Computed values

crystal, space group, case, theory, remark, volume [A^3/atom], measured
ZrPtSi (zirconium platinum silicide), "Pnma, #62", -, r²SCAN+D3(BJ), -, 16.1, "volume 16.17 Å³/atom (295 K, diffraction)"
PtNi3Ge4 (platinum nickel germanide), "P4/mmm, #123", at a pressure of 15 GPa, LAK, -, 12.8, -
auricupride (AuCu3), -, -, r2SCAN, -, 13.1, volume 13.08 Å³/atom (diffraction)
InSc2F9 (indium scandium fluoride), "Cmmm, #65", -, PBEsol, -, 16.7, -
HfTi2NiSi4 (hafnium titanium nickel silicide), "Pm, #6", at a pressure of 20 GPa, PBEsol, -, 13.0, -
SnSiGe2, P-4m2, -, r2SCAN, -, 24.8, -
CSi2, Cm, -, PBEsol, -, 13.3, -
SnGeSi2O8, "Pm, #6", -, rigid-ion Morse (force field), -, 9.5, -
Hf2CN, "R-3m, #166", -, PBEsol, -, 11.8, -
HfTaSi4 (hafnium tantalum silicide), "Pmma, #51", -, SevenNet-0 (machine-learned potential), -, 15.8, -
Ga2BAsSb2, "P3m1, #156", -, PET-MAD-S 1.6 (machine-learned potential), -, 23.1, -
Mg3Fe3As4 (magnesium iron arsenide), "P-43m, #215", -, PET-OMat-S (machine-learned potential), not the ground state, 18.5, -
PbF2 (lead fluoride), "Fm-3m, #225", -, PBEsol, doubtful, 17.0, volume 17.38 Å³/atom (diffraction)
delta1-MoN, -, -, PBE, -, 10.2, MoN (P63mc): volume 10.01 Å³/atom (diffraction)
Fe3Co3Ga2C (iron cobalt gallium carbide), "P4mm, #99", (001) plane strained biaxially by -1%, PET-OMat-S (machine-learned potential), -, 11.1, -
ZrTe2 (zirconium telluride), "P-3m1, #164", -, SevenNet-0 (machine-learned potential), -, 30.5, -